Computed values

HSE06+BSE run on SrAl2S4 (strontium thioaluminate) in #97 finished: n_BSE(589 nm) = 2.351
PET-OMAD-S+D3(BJ) (machine-learned potential) run on orthorhombic perovskite MgTiO3 in Pnma finished: V/N = 9.6 Å³/atom; vs expt.: MgTiO3 (R-3): volume = 10.25 Å³/atom (diffraction)
AFQMC run on KNaH4N2 in Pm finished: energy of cohesion = 3.018 eV per atom
PBEsol run on V3Cr in #225 finished: V/N = 12.4 Å³/atom
HSE06+BSE run on BeZnTe2 in #115, [001] axis strained uniaxially by +1.5% finished: n_BSE(589 nm) = 3.167
HSE06 run on Fr2CuBr5 in #123 (remark: doubtful: it relaxed to a cell whose proportions differ from the given one's by over 8%) finished: C33 = 18.34 GPa, C44 = 2.95 GPa, VRH Poisson's ratio = 0.299, longitudinal wave velocity of the polycrystalline aggregate = 1.743 km/s, vt (polycrystal) = 0.933 km/s, Debye temperature derived from elastic moduli = 89.93 K
PBEsol run on CuZnAs in #186, under biaxial strain of +2.4% in the (11-20) plane, other dimensions fixed finished: lowest zone-centre optic mode frequency (negative when imaginary) = 34.40 cm⁻¹
PET-MAD-S 1.6 (machine-learned potential) run on Mg2Zn3Se4Te in R3m finished: V/N = 25.4 Å³/atom
r2SCAN+rVV10+SOC run on TiSn2 in #139 finished: V/N = 20.7 Å³/atom
PBEsol run on BaSrPdAg in #38 finished: V/N = 29.7 Å³/atom
r2SCAN run on Zn6S2Te3Se in #8 finished: theoretical energy gap = 0.93 eV
PET-OMat-S (machine-learned potential) run on Sc3Zr2TiCo6 in #65 finished: E_f = -0.36 eV per atom
r2SCAN run on Ba3Bi2O8 in #166 finished: lowest zone-centre optic mode frequency (negative when imaginary) = -82.98 cm⁻¹, average high-frequency dielectric constant = 4.027, long-wavelength index of refraction (isotropic average) = 2.007
PBEsol run on LaLuH4 in #123, (1+1) SL finished: Debye temperature derived from elastic moduli = 360.6 K
HSE06 run on LaAgNiZn in #160 finished: E_f = -0.26 eV per atom
PBEsol run on Cs2SrMnI4Br2 in I4/mmm finished: magnetic moment = 0.50 μB/atom
LDA (VWN) run on LuSc2InN4 in #123 finished: theoretical lowest direct bandgap = 0.278 eV
SevenNet-l3i5 (machine-learned potential) run on CdPb2S3 in #71, ε_biax = -1.6% in the (001) plane finished: ΔE vs. the undeformed cell = 4.011 meV/atom, mean in-plane stress (negative in compression) = -1.632 GPa
vdW-DF2 run on ordered Cd0.25Hg0.75S0.25Se0.25Te0.5 in #8 finished: V/N = 35.9 Å³/atom
PBEsol run on RbKAlF5 in #47, sheared by +3% between the [010] and [100] axes finished: lowest zone-centre optic mode frequency (negative when imaginary) = 70.75 cm⁻¹, average high-frequency dielectric constant = 1.911, long-wavelength index of refraction (isotropic average) = 1.383
BEEF-vdW run on RbScTe2 in P63/mmc finished: theoretical energy gap = 1.00 eV
SevenNet-l3i5 (machine-learned potential) run on ordered CaSe0.25Te0.75 in #65, [010] axis strained uniaxially by +3% finished: ΔE vs. the undeformed cell = 5.228 meV/atom, longitudinal stress in uniaxial tension (+) or compression (−) = 1.702 GPa
r2SCAN+D3(BJ) run on TiSn3SSe7 in P3m1 finished: hole effective mass (harmonic mean over directions) = 0.189 m0
r2SCAN run on Pb5Sb2OTe in P4/mmm (remark: without LO-TO splitting) finished: top zone-centre optical mode = 154 cm⁻¹
HSE06 run on ordered Mg0.25Zn0.75ZrBi in #107 finished: V/N = 23.1 Å³/atom
rVV10 run on SbTeS2 in P1 finished: E_f = -0.17 eV per atom
TPSS run on ordered Sc0.25Ga0.5Al0.25N in #65 finished: V/N = 9.8 Å³/atom
HSE06 run on YAu4 in #139 finished: E_f = -0.54 eV per atom
v2-sregTM run on Cs3K2AuSb2 in #166 finished: hole effective mass (harmonic mean over directions) = 0.983 m0
HISS run on Mn3Ir in #221 finished: mean density of states in a window of roughly ±0.2 eV centred on EF = 0.587 states/eV per atom, spin polarization P close to the Fermi level = -30.35 %, highest spin magnetic moment among all atomic sites = 3.813 μ_B; vs expt.: Mn3Ir (L12 (AuCu3 type), Pm-3m): ordered moment = 2.6 μB (for Mn)
r2SCAN run on Cu2Ni4Sn3Sb3 in #155 finished: mean density of states in a window of roughly ±0.4 eV centred on EF = 0.405 states/eV per atom, maximum phonon frequency at Γ (simulation cell) = 252.7 cm⁻¹, ΔE_mix vs. P-6m2 Ni2SnSb and P-6m2 Cu2SnSb = -2.671 meV/atom
HSE06 run on AgLi2LaP2 in #164, [0001] axis strained uniaxially by +1.5% finished: lattice parameter a = 4.257 Å, lattice parameter c = 6.982 Å, crystal density = 4.888 g/cm^3, mean nearest-neighbor separation = 2.655 Å, minimum first-shell coordination distance d_min of P = 2.560 Å, maximum distance from P to its first-shell neighbors = 3.039 Å